* HfTaS₂Se₂ (Pm), biaxial ε_∥ = +3%, (100) plane: PBE+D3(BJ) volume per atom 22 Å3/atom
* Cr3SnO8 (C2/m), at 9 GPa: HSE03 largest atomic spin magnetic moment 2.169 μ_B
* beta-tridymite SiO2 (P63/mmc), +2.4% biaxial strain in the (0001) plane, other dimensions held: PET-OMat-S+D3(BJ) (machine-learned potential) E_strain 20.54 meV atom⁻¹, half-trace of the in-plane stress tensor (compression negative) 7.626 GPa
* PdCoSe₂ (R3̄m), biaxial ε_∥ = +1.2%, (0001) plane: PET-OMat-S (machine-learned potential) E_strain 1.610 meV atom⁻¹, half-trace of the in-plane stress tensor (compression negative) 1.168 GPa
* Ba2MgGe2O7 (P-421m): LDA average electron effective mass 0.39 mₑ
* ordered Ba₀.₅Ca₀.₅CrO₃ (P4/mmm), opposite spins on successive (001) layers: PBEsol calculated energy band gap 0.0 eV
* cubic perovskite BTO, biaxial ε_∥ = +1.5%, (110) plane: PBEsol volume per atom 13 Å3/atom [observed: unstrained BaTiO3 (Pm-3m): volume = 13.14 Å³/atom (298 K, diffraction)]
* ordered In₀.₅Ga₀.₅P₀.₇₅Sb₀.₂₅ (Cmm2), Ima2 ordering: PET-OMat-S+D3(BJ) (machine-learned potential) ΔH_f -0.2 eV per atom